Calculated properties

| crystal | symmetry | system | observed | theory | remark | result |
|---|---|---|---|---|---|---|
| BiB$_3$O$_6$ (BiBO) | R$\bar{3}$ | - | BiB3O6 (C2): volume 11.13 Å³/atom (diffraction) | r2SCAN meta-GGA | - | volume 11.8 Å³ per atom |
| YCo$_3$ | R$\bar{3}$m | - | - | DFT (PBE) | - | formation energy -0.17 eV per atom |
| Ta$_6$AsSe | P2$_1$/m | - | - | r2SCAN meta-GGA | - | formation energy -0.34 eV per atom |
| Pt$_2$In$_2$Sn | P6$_3$/mmc | - | - | DFT-LDA | - | net magnetic moment 0.00 μB per atom |
| CsHf$_3$H$_4$Te$_2$ (001) surface | P4/mmm | another cut of the same face | - | r²SCAN+rVV10 | - | surface energy 0.64 J/m² |
| RaPtSi | P-6m2 | (0001) surface | - | r2SCAN meta-GGA | - | work function 1.59 eV |
| CaBeGe (001) surface | P4/nmm | - | - | r2SCAN meta-GGA | - | surface energy 0.45 J/m² |
| Nb5Ga4 | P63/mcm | (10-12) surface | - | r2SCAN meta-GGA | - | surface energy 2.18 J/m² |
| LaNi$_4$Sn$_2$ | P4$_2$/mnm | - | - | r2SCAN meta-GGA | - | net magnetic moment 0.00 μB per atom |
| Hg3SiO2F6 | P-3m1 | - | - | HSE06+D3 | - | formation energy -1.95 eV per atom |
| Zr$_2$Tl$_2$B | P$\bar{3}$m1 | - | - | r2SCAN meta-GGA | - | net magnetic moment 0.00 μB per atom |
| NbS2I2 | P-1 | - | - | HSE06 hybrid DFT | - | calculated band gap 2.19 eV |
| AgAlSeS (101) surface | I2$_1$2$_1$2$_1$ | - | - | band alignment in G0W0 (on r²SCAN's bands) | - | ionisation energy by G0W0 7.05 eV; electron affinity by G0W0 at the most stable face 4.05 eV |
| InP:Mg ([Mg] = 2×10¹⁶ cm⁻³, ε = +0.5%) | - | - | - | VASP (PBEsol) | the next with an even envelope | splitting to the next level 19.7 meV |
| Ba$_3$Ag$_4$S$_5$ | R$\bar{3}$m | - | - | r²SCAN+rVV10 | - | net magnetic moment 0.00 μB per atom |
| CoSn$_2$Ge | Cmce | - | - | r2SCAN meta-GGA | - | net magnetic moment 0.00 μB per atom |
| 2H-molybdenum(IV) sulfide | - | - | - | r²SCAN+D4 | - | calculated least direct gap 1.73 eV |
| MgCuAs | P4/nmm | - | volume 16.31 Å³/atom (diffraction) | r2SCAN meta-GGA | - | volume 16.4 Å³ per atom |
| CaLu2Se4 | R-3m | - | - | HSE06+D3 | - | volume 25.4 Å³ per atom |
| germanium containing 10^20.47 gallium atoms per cm³, grown in a 10^0 bar hydrogen atmosphere at 900 °C and then heat-treated at 725 °C | - | - | - | HSE (25% exact exchange in Si, 33% in Ge) defect energies in mass action | in holes, at the solubility limit | log10 of the doping limit per cm³ 20.72 |
| YAgTe$_2$ | P$\bar{4}$2$_1$m | H interstitial defect | - | r²SCAN+rVV10, against HSE06's band edges | - | defect's donor level, below the conduction-band bottom 0.78 eV; interstitial hydrogen's acceptor level above the valence-band top 0.67 eV; defect's deepest level, from the nearer band edge 0.67 eV |
| Ba$_2$RhTaO$_6$ | P$\bar{3}$m1 | - | - | r2SCAN meta-GGA | - | calculated band gap 2.66 eV |
| Be(OH)2 | Cmc21 | - | - | HSE06 hybrid DFT | - | calculated band gap 6.22 eV |
| SrLaNi4 | F-43m, no. 216 | (100) slab, spin-restricted | - | r²SCAN+rVV10 | - | surface energy 1.10 J/m² |